1. CsKPdGe2 (P-6m2): r2SCAN volume 42.5 Å^3/atom
2. Hf2TiGeC4 (P3m1): optB88-vdW volume 14.3 Å^3/atom
3. In5N2PAs2 (R3m): PBEsol volume 22.1 Å^3/atom
4. GaAlN2 (P-4m2), +0.8% (001) biaxial strain: HSE06 volume 11.0 Å^3/atom
5. WAg (P4/nmm): HSE06 volume 16.9 Å^3/atom
6. Ag4SiGeSe6 (Cm): PBE0 volume 25.4 Å^3/atom
7. MgScCu2Ag2 (Imm2): PBEsol volume 16.4 Å^3/atom
8. Na2GaAlO4 (I-4): LDA volume 12.1 Å^3/atom
9. SnO2 (C2/m): N12 volume 12.8 Å^3/atom [expt.: SnO2 (P42/mnm): volume 11.92 Å³/atom (diffraction)]
10. magnesium selenide (R3m), uniaxial [1-100] strain of +3%: r2SCAN volume 26.5 Å^3/atom
11. Cu2GeSSe2 (Cmc21), +1.2% (010) biaxial strain: PBEsol volume 20.3 Å^3/atom
12. AgS (C2/m): AM05 volume 18.9 Å^3/atom
13. CdIn2GeN4 (I-42m): PBEsol+D3 volume 14.3 Å^3/atom
14. RhNiAg4 (Pmmm): HSE06 (remark: doubtful) volume 16.2 Å^3/atom
15. HfZrS3Te (P3m1), +0.75% (0001) biaxial strain: optB88-vdW volume 24.9 Å^3/atom
16. ZrPd2Ga (Fm-3m): LDA volume 15.7 Å^3/atom